Computed values

NiCu4 (space group C2/m), +0.5% biaxial strain in the (100) plane
functional: LDA
D(E) averaged from about 0.2 eV below to about 0.2 eV above EF: 0.431 states/eV per atom
strain-induced change in total energy: 0.440 meV atom⁻¹
direction-averaged in-plane stress σip (positive for tension): 1.435 GPa

IrCo3GeSi3 (space group R3), at 2.5 GPa
functional: PBE
relative volume variation: -1.144 %

Li2NbSe2 (space group P-4m2), +1.6% (001) biaxial strain
functional: rSCAN
average volume per atom: 20.8 Å3/atom

Pd6InBBi (space group P-6)
functional: r2SCAN
density: 11.31 g/cm³
average nearest-neighbor distance: 2.522 Å
lattice parameter a: 7.191 Å
lattice parameter c: 3.190 Å
avg. NN distance at the In site (11 neighbors): 2.848 Å

GeSSe, isolated sheet
functional: PBEsol
remark: doubtful
vacuum work function: 5.55 eV

LiPtAl2 (space group Fm-3m)
functional: PET-OMAD-S (machine-learned potential)
remark: without LO-TO splitting
maximum zone-center phonon frequency (no LO-TO splitting): 418 cm-1

alpha-quartz BeF2 (space group P3121), +1.5% biaxial strain in the (0001) plane, other dimensions held
functional: HSE06@PBE
computed min. direct gap: 10.76 eV

Sc4AlN5 (space group Immm), +3% (001) biaxial strain
functional: r2SCAN
strain-induced change in total energy: 29.38 meV atom⁻¹
direction-averaged in-plane stress σip (positive for tension): 13.87 GPa

beta-tin Si
functional: LDA (VWN)
remark: doubtful: it includes the strain energy of another functional's geometry
relative energy E_rel (reference: Cmcm structure): 110.6 meV atom⁻¹

Ag (space group Fm-3m)
functional: PET-OMat-S (machine-learned potential)
average volume per atom: 17.9 Å3/atom
experiment: volume = 17.05 Å³/atom (293 K, diffraction)

GaInBN3 (space group P3m1)
functional: r2SCAN
average volume per atom: 10.9 Å3/atom

Cd2Si2P3I3 (space group Cm)
functional: LDA
D(E) averaged from about 0.2 eV below to about 0.2 eV above EF: 0.239 states/eV per atom

InGa3O6 (space group Cm)
functional: PBE
CBM effective mass: 0.21 m0

TlSbO3 (space group R-3)
functional: MS2
CBM effective mass: 0.71 m0

NaLiTe2 (space group P6_3/mmc)
functional: PET-OMat-S (machine-learned potential)
average volume per atom: 28.8 Å3/atom

Ge5Sn (space group I-4m2)
functional: MACE-MPA-0 (machine-learned potential)
average volume per atom: 25.2 Å3/atom

LiCuH2 (space group R-3m), initialized in the C2/m phase
functional: LDA
remark: doubtful: it includes the strain energy of another functional's geometry
relative energy E_rel (reference: P4/mmm structure): 53.40 meV atom⁻¹

Ba3Al2Sn2 (space group Immm), +1.6% (001) biaxial strain
functional: r2SCAN
lattice parameter a: 4.685 Å
b lattice parameter: 5.364 Å
lattice parameter c: 20.52 Å
density: 4.530 g/cm³
average nearest-neighbor distance: 3.102 Å
shortest center-to-vertex distance in the Al coordination polyhedron: 2.541 Å
experiment: Ba3Al2Sn2 (Immm): a = 4.594, b = 5.23, c = 20.634 Å (diffraction, on the paper's own axes)

PdAuSn8 (space group C222), +1.6% uniaxial deformation along [010]
functional: PBEsol
distance from palladium to the furthest atom in its first coordination sphere: 2.795 Å
mean transverse strain ε_trans: -0.659 %

Ge3Si3N8 (space group Cc), at 5 GPa
functional: r2SCAN
remark: doubtful
harmonic mean of the directional hole effective masses: 1.367 m0

H12CuSnN2O6 (space group P-1), -3% (100) biaxial strain
functional: r2SCAN+D3(BJ)
CBM effective mass: 3.27 m0

PbSiC2 (space group P3m1)
functional: PET-MAD-S 1.6 (machine-learned potential)
remark: without LO-TO splitting
maximum zone-center phonon frequency (no LO-TO splitting): 833 cm-1

PdFe (space group Pm-3m), in the unit cell of CoFe
functional: PBEsol
net spin moment: 1.47 μB/atom
experiment: unstrained PdFe (alloy, Fm-3m): saturation moment per atom = 1.685 μB (magnetic induction)

LaLuO2S (space group P3m1), -1.5% (0001) biaxial strain
functional: SevenNet-l3i5 (machine-learned potential)
strain-induced change in total energy: 4.954 meV atom⁻¹
direction-averaged in-plane stress σip (positive for tension): -2.506 GPa

HfWO4 (space group Pc)
functional: PET-OMAD-S (machine-learned potential)
shear modulus (VRH average): 88.73 GPa
VRH-averaged elastic modulus E: 237.2 GPa
ν_VRH: 0.337
longitudinal wave speed cL in a polycrystal: 5.739 km/s
polycrystalline transverse sound velocity: 2.846 km/s
θD^el: 430.6 K

rhombohedral BaTiO3, -0.5% uniaxial deformation along [0001]
functional: PBE
remark: without LO-TO splitting
maximum zone-center phonon frequency (no LO-TO splitting): 535 cm-1
experiment: unstrained BaTiO3 (R3m): highest zone-centre phonon = 522 cm⁻¹ (single crystal, Raman scattering)

Ti3GeO8 (space group Pm), +1% uniaxial deformation along [010]
functional: PBEsol
computed band gap Eg: 2.72 eV

ScInN2 (space group R-3m), +1% biaxial strain in the (11-20) plane
functional: HSE06+SOC
computed band gap Eg: 2.99 eV

Fe2O3 (space group R-3c)
functional: LDA
E_f: -1.58 eV per atom
experiment: Fe2O3 (hematite, R-3c): formation enthalpy = -824.4 kJ/mol, or -1.709 eV/atom (298 K)

Zr4CdAlC2 (space group P-6m2)
functional: PET-OMat-S (machine-learned potential)
average volume per atom: 18.0 Å3/atom

GeSiO4 (space group Cc), (001) in-plane biaxial strain of +1.6%, no out-of-plane cell relaxation
functional: r2SCAN
computed min. direct gap: 4.718 eV

NbSi3C2Ge2 (space group P3m1)
functional: SCAN
D(E) averaged from about 0.4 eV below to about 0.4 eV above EF: 0.357 states/eV per atom